With r²SCAN, we obtain for Ti4C (C2/m, no. 12) a ΔEf of -0.37 eV per atom. Calculations on Ti4Si (R-3m, no. 166) with r²SCAN yield a magnetization M of 0.00 μB/atom. Calculations on SnTeS4 (P2/c) with r²SCAN yield a theoretical smallest valence-to-conduction band separation at the same k-point of 1.52 eV. With r²SCAN, we obtain for HfTaN3 (Pcca, no. 54) a ΔEf of -1.59 eV per atom. With r²SCAN, we obtain for RaRhCuH6 (R3m, no. 160) a magnetization M of 0.00 μB/atom. Calculations on Ti2WO6 (P-1, no. 2) with r2SCAN+U yield a mean atomic volume of 12.1 A^3/atom. With r²SCAN, we obtain for BaMg2Te3 (C2/m, no. 12) a theoretical smallest valence-to-conduction band separation at the same k-point of 2.44 eV. With r²SCAN, we obtain for the (20-21) surface of Ti3GaB8 (P6/mmm) a surface formation energy of 2.30 J m-2. Calculations on thorium monocarbide (ThC) (P63/mmc, no. 194) with r²SCAN yield a mean atomic volume of 19.1 A^3/atom. When ThC (Fm-3m) is measured, the volume is 24.46 Å³/atom (diffraction). Calculations on ThCo2Tl (Pmma, no. 51) with r²SCAN yield a magnetization M of 0.00 μB/atom. Calculations on Y2MgMoO6 (Pmmn, no. 59) with r2SCAN+U yield a magnetization M of 0.00 μB/atom. With r2SCAN+rVV10, we obtain for iron(II) carbodiimide (FeCN2) (P63/mmc, no. 194) a magnetization M of 0.00 μB/atom. Calculations on Mn4Ir2H11 (P1) (double counting: fixed, bands: r2scan, kelvin: 600) with r2SCAN+DMFT at 600 K with a fixed double counting yield a share of the density of states projected onto magnetic ions at the poorer gap edge in dynamical mean-field theory (0 if there is no gap or a wide band sets it) of 0.00 % and a DMFT average long-lived local moment per Mn atom of 4.05 Bohr magnetons. With r2SCAN+rVV10, we obtain for Nb2SeS2 (P6322, no. 182) a volumetric mass density of 5.71 g/cm^3, an energy relative to the most stable decomposition products of 12 meV/atom and a cohesion energy of 5.73 eV per atom. With r2SCAN, by a search for non-collinear orders, we obtain for Mg3MnRu3Sb3O20 (Cmm2, no. 35) a M_tot (noncollinear) of 1.95 μB per formula unit. Calculations on Zn3ZrS5 (P3m1) with r2SCAN+rVV10 yield a theoretical band-gap energy of 0.00 eV. Calculations on Fe7Co8Sn (Pm-3m, no. 221) with r²SCAN yield a bulk modulus K of 190 GPa. With r2SCAN+rVV10, we obtain for HfFe3Ag2As4 (Pm, no. 6) a mean atomic volume of 16.5 A^3/atom. With r²SCAN, we obtain for Cu5ScO4 (P-3m1, no. 164) a mean atomic volume of 12.9 A^3/atom. Calculations on Pd5As3 (C2, no. 5) with r2SCAN+rVV10 yield a theoretical band-gap energy of 0.00 eV. Experiment gives Pd5As3 (phase not stated) a band gap of 0 eV (a metal, no gap). Calculations on K3Li2Ti2F11 (Pmma, no. 51) with r2SCAN+U yield a volumetric mass density of 3.15 g/cm^3 and an energy relative to the most stable decomposition products of 46 meV/atom. With PBEsol+DMFT at 600 K, we obtain for KBa2RuNb2O9 (P63/mmc, no. 194) a share of the density of states projected onto magnetic ions at the poorer gap edge in dynamical mean-field theory (0 if there is no gap or a wide band sets it) of 0.00 %. Calculations on Ca38Mn7Bi15N15 (P4/mmm) with r2SCAN+rVV10 yield a volumetric mass density of 5.32 g/cm^3, an energy relative to the most stable decomposition products of 0 meV/atom and a cohesion energy of 4.05 eV per atom. With r²SCAN, we obtain for In3Ti2N5 (Cmc21, no. 36) a mean atomic volume of 15.2 A^3/atom. Calculations on YFeC(100) (P42/mmc, no. 131) with r²SCAN yield a work function Φ of 2.89 eV. Calculations on ZnCoO2 (P3m1) with r2SCAN+U yield a theoretical band-gap energy of 1.17 eV. Calculations on NiAs-type VTe (P63/mmc) with HSE06 yield a ΔEf of -1.04 eV per atom. With r²SCAN, we obtain for YNbF6 (C2/m, no. 12) a volumetric mass density of 4.00 g/cm^3 and a cohesion energy of 5.63 eV per atom. With r2SCAN+rVV10, we obtain for CsAgCuF6 (C2/c, no. 15) a maximum local magnetic moment of 1.12 Bohr magnetons and a saturation magnetisation μ_0M_s of 0.00 T. Calculations on YZn11 (Pm-3m) with PBEsol yield a bulk modulus K of 94 GPa. With r2SCAN+rVV10, we obtain for a (111) slab of nitrogen dioxide (NO2) (P1, no. 1) (remark: may be polar) a surface formation energy of 0.28 J m-2. With r²SCAN, we obtain for CrNb9O6 (P4mm, no. 99) a maximum local magnetic moment of 3.18 Bohr magnetons, a saturation magnetisation μ_0M_s of 0.00 T, a magnitude of the spin polarization at the Fermi level of 0.00 % and a ferromagnetic stabilization energy relative to the lowest competing magnetic order of -11.2 meV per magnetic atom.